Computed values

| Crystal | Symmetry | System | Functional | Result | experimental value |
|---|---|---|---|---|---|
| cubic PbTe$_2$ | Pa$\bar{3}$ | - | HSE | theoretical minimum direct energy gap 0.954 eV | - |
| orthorhombic Ga$_2$AlAs$_3$ | Cmc2$_1$ | - | PBEsol+D3 | theoretical minimum direct energy gap 1.071 eV | - |
| scheelite-type BaMoO$_4$ | I4$_1$/a | +1.5% biaxial strain in the (001) plane | revTPSS | theoretical minimum direct energy gap 4.201 eV | BaMoO4 (I41/a): optical gap = 4.43 eV (at an unstated temperature, by optical absorption, on a single crystal) |
| orthorhombic In$_3$Ga$_2$P$_3$As$_2$ | Imm2 | +1% biaxial strain in the (001) plane | HSE | theoretical minimum direct energy gap 1.105 eV; elastic strain energy 1.595 meV atom⁻¹; ⟨σ$_∥$⟩ (tension positive) 1.030 GPa | - |
| monoclinic B$_3$AlN$_4$ | Cm | - | r²SCAN | theoretical minimum direct energy gap 2.028 eV | - |
| Au2ZnSiSe2S2 | C2 | - | DSH | theoretical minimum direct energy gap 2.320 eV | - |
| rhombohedral K$_3$Ag$_3$Bi$_2$ | R$\bar{3}$m | - | r2SCAN+D3(BJ) | theoretical minimum direct energy gap 1.244 eV | - |
| tetragonal Cl1 K2 O1 Rb1 | P4/mbm | - | DSH | theoretical minimum direct energy gap 4.371 eV | - |